Calculated properties

## ordered Hf$_{0.5}$Ti$_{0.5}$Si (space group Cmmm)
RPBE results
remark: doubtful
avg. Fermi velocity v$_{F}$: 4.042 10⁵ m/s

## PdPt3 (space group Pm-3m), +1.2% shear strain between [110] and [001]
DFT-PBEsol results
remark: doubtful
avg. Fermi velocity v$_{F}$: 2.795 10⁵ m/s

## TeSe3 (space group P4/mmm), +1.6% uniaxial strain along [001]
DFT (r2SCAN) results
remark: doubtful
avg. Fermi velocity v$_{F}$: 12.08 10⁵ m/s
elastic strain energy: 1.421 meV atom⁻¹

## ZrN (space group P6$_{3}$/mmc), started as P63/mmc
SCAN results
remark: doubtful
avg. Fermi velocity v$_{F}$: 4.752 10⁵ m/s

## AuCu (space group P4/mmm), on the lattice of CuIn
DFT (r2SCAN) results
remark: doubtful
avg. Fermi velocity v$_{F}$: 9.630 10⁵ m/s

## Fe3Co (space group Cmmm)
DFT (LDA) results
avg. Fermi velocity v$_{F}$: 2.726 10⁵ m/s
spin polarisation near the Fermi level: -6.97 %
maximum local spin moment: 2.125 μ_B

## TaN (space group P6$_{3}$/mmc)
r2SCAN+rVV10 results
remark: doubtful
avg. Fermi velocity v$_{F}$: 5.047 10⁵ m/s

## Pt$_{2}$Ir (space group Immm), +1% biaxial strain in the (001) plane
revTPSS results
avg. Fermi velocity v$_{F}$: 3.538 10⁵ m/s

## TbH$_{2}$ (space group Fm$\bar{3}$m)
DFT-PBEsol results
remark: not the ground state
avg. Fermi velocity v$_{F}$: 0.595 10⁵ m/s
spin polarisation near the Fermi level: -92.81 %
maximum local spin moment: 5.767 μ_B
measured: ordered moment = 7.9 μB (for Tb, 4 K, powder neutron diffraction)

## MgGePBi (space group R3m), +1.6% uniaxial strain along [1-100]
PBE+D3(BJ) results
avg. Fermi velocity v$_{F}$: 7.385 10⁵ m/s

## SnHgZn$_{2}$ (space group Cm)
DFT-PBE results
remark: doubtful
avg. Fermi velocity v$_{F}$: 9.629 10⁵ m/s

## L12 Al$_{3}$Lu
rev-vdW-DF2 results
remark: doubtful
avg. Fermi velocity v$_{F}$: 7.262 10⁵ m/s

## Heusler InCo$_{2}$Fe, at 6 GPa
DFT-PBE results
avg. Fermi velocity v$_{F}$: 5.597 10⁵ m/s
maximum local spin moment: 2.792 μ_B

## CdSnS$_{2}$ (space group P4mm), at 0.5 GPa
DFT-PBEsol results
avg. Fermi velocity v$_{F}$: 3.941 10⁵ m/s

## LuPd2 (space group I4/mmm)
DFT-PBE results
remark: doubtful
avg. Fermi velocity v$_{F}$: 3.966 10⁵ m/s

## NiPdFe$_{2}$ (space group P4/mmm), -1.5% biaxial strain in the (001) plane
DFT-PBEsol results
remark: doubtful
avg. Fermi velocity v$_{F}$: 4.706 10⁵ m/s

## MnPtFe (space group Imm2)
DFT-PBE results
remark: not the ground state
avg. Fermi velocity v$_{F}$: 3.430 10⁵ m/s
maximum local spin moment: 3.308 μ_B

## ZrMoN$_{2}$ (space group P$\bar{6}$m2), on the lattice of HfZrN2
DFT-PBE results
remark: doubtful
avg. Fermi velocity v$_{F}$: 3.135 10⁵ m/s

## ordered Hf$_{0.5}$Ti$_{0.5}$N (space group P$\bar{6}$m2), on the lattice of HfZrN2
DFT (r2SCAN) results
remark: doubtful
avg. Fermi velocity v$_{F}$: 3.517 10⁵ m/s

## L12 Ni$_{3}$Ti
DFT (r2SCAN) results
avg. Fermi velocity v$_{F}$: 2.986 10⁵ m/s
Voigt–Reuss–Hill shear modulus: 109.9 GPa
polycrystalline Young's modulus (Hill): 281.9 GPa
stiffness matrix element C11: 323.9 GPa
stiffness matrix element C12: 162.3 GPa
stiffness matrix element C44: 135.0 GPa

## Au3In (space group P-3m1)
rSCAN results
avg. Fermi velocity v$_{F}$: 10.23 10⁵ m/s

## Pb$_{3}$La (space group Pm$\bar{3}$m)
DFT-PBE results
remark: doubtful
avg. Fermi velocity v$_{F}$: 5.051 10⁵ m/s

## wüstite (FeO), +1% biaxial strain in the (001) plane
DFT (LDA) results
avg. Fermi velocity v$_{F}$: 3.045 10⁵ m/s
maximum local spin moment: 3.387 μ_B
elastic strain energy: 0.842 meV atom⁻¹
average in-plane normal stress (+ tensile, − compressive): 1.553 GPa
measured: FeO (Fm-3m): ordered moment = 4.03 μB (for Fe, for the composition Fe₀.₉₉O, at 8 K, by neutron diffraction, on a powder)

## InAuS$_{2}$ (space group P3m1)
DFT (LDA) results
remark: doubtful
avg. Fermi velocity v$_{F}$: 3.821 10⁵ m/s

## NaCl-type CuI
PBE+D3(BJ) results
avg. Fermi velocity v$_{F}$: 3.918 10⁵ m/s
E − E$_{WZ}$: 144.9 meV atom⁻¹

## Li2Pb (space group Fm-3m)
RPBE results
avg. Fermi velocity v$_{F}$: 6.689 10⁵ m/s

## BiPb (space group P4/mmm)
PW91 results
remark: doubtful
avg. Fermi velocity v$_{F}$: 11.08 10⁵ m/s

## ordered In$_{0.5}$Ga$_{0.5}$P (space group P4/mmm)
PW91 results
remark: doubtful
avg. Fermi velocity v$_{F}$: 9.638 10⁵ m/s

## In$_{3}$Lu (space group Pm$\bar{3}$m)
DFT (LDA) results
remark: doubtful
avg. Fermi velocity v$_{F}$: 7.187 10⁵ m/s

## ordered Rb$_{0.5}$Li$_{0.5}$Au (space group P4/mmm), at 4 GPa
BLYP results
remark: doubtful
avg. Fermi velocity v$_{F}$: 6.261 10⁵ m/s

## B1 CrN
DFT-PBEsol results
remark: not the ground state
avg. Fermi velocity v$_{F}$: 2.399 10⁵ m/s
spin polarisation near the Fermi level: 59.62 %
maximum local spin moment: 1.868 μ_B
measured: ordered moment = 2.4 μB (for Cr, in the orthorhombic phase below the Néel point, by neutron diffraction)

## AlCd (space group Pm$\bar{3}$m)
DFT-PBE results
remark: doubtful
avg. Fermi velocity v$_{F}$: 15.36 10⁵ m/s